According to PBE, beta-Sn3N4 has an elastic stiffness c44 of 33.27 GPa, a VRH Poisson's ratio of 0.353, an empirical-model Hv of 5.244 GPa, a longitudinal wave velocity of the polycrystalline aggregate of 5.186 km s⁻¹, a transverse acoustic velocity vT in polycrystalline form of 2.469 km s⁻¹ and a Debye temperature derived from elastic moduli of 320.6 K. In the lab, Sn3N4 (Fd-3m) shows a Vickers hardness of 11 GPa (load 1 N).
At the PET-OMat-S (machine-learned potential) level, Ag3Zn (No. 166) (remark: without LO-TO splitting) shows a maximum zone-center phonon frequency (no LO-TO splitting) of 173 cm⁻¹.
According to LDA, Ga6PAs3Sb2 (No. 25) has a mean atomic volume of 23.4 Å^3/atom.
At the PBE level, PbZrO3 (No. 38) (biaxial ε∥ = -2%, (001) plane) shows a mean atomic volume of 14.7 Å^3/atom. Experimentally, unstrained PbZrO3 (Amm2) has a volume of 14.36 Å³/atom (diffraction).
According to r2SCAN, PbSnSSe (No. 38) (external pressure of 2 GPa) has a mean atomic volume of 25.6 Å^3/atom.
According to HSE06, Sc3AlN4 (No. 47) has a calculated band-gap energy of 1.34 eV.
At the PBE level, YScGaN3 (No. 156) shows a directional harmonic mean hole mass ⟨1/mh*⟩⁻¹ of 0.635 m_e.
According to r2SCAN, Pd2Si (No. 194) (external pressure of 6 GPa) has a mean atomic volume of 13.7 Å^3/atom. Measurements on Pd2Si (P-62m) at ambient pressure find a volume of 13.94 Å³/atom (diffraction).
According to WC, NiSc (No. 221) (biaxial ε∥ = -3%, (001) plane) (remark: doubtful: the k-mesh, or the interpolation on it, may be too coarse) has a DOS near EF (about ±0.2 eV) of 0.656 states/eV per atom.
According to PBE, Ge5Si3C2 (No. 160) (biaxial ε∥ = -1.5%, (0001) plane) has a DOS near EF (about ±0.2 eV) of 0.142 states/eV per atom.
According to r2SCAN, Ba3PbO (Pm-3m) (on the lattice of Sr3PbO) has a bulk modulus B of 79 GPa.
According to PET-OMAD-S (machine-learned potential), wurtzite InSb has a mean atomic volume of 34.6 Å^3/atom. When InSb (F-43m) is measured, the volume is 34.12 Å³/atom (diffraction).
According to MACE-MPA-0 (machine-learned potential), In4AlP4As (No. 44) (remark: without LO-TO splitting) has a maximum zone-center phonon frequency (no LO-TO splitting) of 373 cm⁻¹.
At the GFN1-xTB (tight binding) level, Ga3AlO6 (No. 8) (+1.5% axial strain in the [001] direction) shows a mean atomic volume of 11.2 Å^3/atom.
At the rVV10 level, WMoS4 (No. 187) shows a crystal density of 6.085 g/cm^3, a mean distance to the closest neighbouring atom of 2.440 Å, a lattice parameter a of 3.216 Å, a lattice parameter c of 12.43 Å and an average S-site bond length (3 nearest neighbors) of 2.440 Å.
At the PBE level, CaGe6N8 (No. 44) (remark: doubtful: it includes the strain energy of another functional's geometry) shows a ΔHf of -0.12 eV per atom.
According to PBE+D3(BJ), AgO4I (No. 121) (biaxial ε∥ = +2%, (001) plane) has a mean atomic volume of 16.3 Å^3/atom. As measured, unstrained AgO4I (I41/a) has a volume of 14.51 Å³/atom (diffraction).
According to revTPSS, NaLiS2 (No. 194) has an electron effective mass of 0.41 m_e.
According to PBE, ZrCS (C2/m) (-2% biaxial strain in the (001) plane) has a DOS near EF (about ±0.2 eV) of 0.300 states/eV per atom, an E_strain of 7.896 meV per atom and a mean in-plane stress σ∥ (positive = tensile) of -3.886 GPa.
According to PET-OMAD-S+D3(BJ) (machine-learned potential), WMoS2Se2 (Pm) (+2% biaxial strain in the (001) plane, other dimensions held) has an E_strain of 12.20 meV per atom and a mean in-plane stress σ∥ (positive = tensile) of 5.320 GPa.
According to PBE, Sr2VSbO6 (No. 123) has a calculated band-gap energy of 0.00 eV.
At the r²SCAN+D3(BJ) level, MoSeTe (No. 187) (biaxial ε∥ = -4.5%, (0001) plane) shows an E_strain of 60.20 meV per atom and a mean in-plane stress σ∥ (positive = tensile) of -10.14 GPa.
According to rev-vdW-DF2, ScBN2 (No. 156) has a calculated direct band gap of 2.327 eV.
According to PBEsol+D3, matlockite-type BaFBr (No. 129) has a mean atomic volume of 24.2 Å^3/atom. In the lab, it shows a volume of 25.20 Å³/atom (diffraction).
According to PBE+U, Hf2ZrTiSe8 (I-4) (remark: doubtful) has an electron effective mass of 1.27 m_e.
According to HSE06@PBE, CdHgBr2I2 (No. 115) (biaxial ε∥ = +3%, (001) plane) has a calculated direct band gap of 2.087 eV.
At the GFN1-xTB (tight binding) level, HfTi3O8 (No. 8) shows a mean atomic volume of 11.2 Å^3/atom.
According to PBEsol, Cu2InAlO4 (No. 166) (+1% axial strain in the [0001] direction) has an E_strain of 1.246 meV per atom.
At the revPBE level, Ni4PdCuSn2 (No. 166) shows a DOS near EF (about ±0.2 eV) of 0.630 states/eV per atom.
At the r²SCAN+D3(BJ) level, Sb4SeTe5 (No. 1) (biaxial ε∥ = -1%, (010) plane) shows a calculated direct band gap of 0.197 eV.
At the HSE06@PBE level, I2O5 (No. 14) (biaxial ε∥ = -1.5%, (010) plane) shows a calculated band-gap energy of 4.01 eV.
According to PBE, MoN (No. 194) (external pressure of 12 GPa) has a DOS near EF (about ±0.2 eV) of 0.374 states/eV per atom.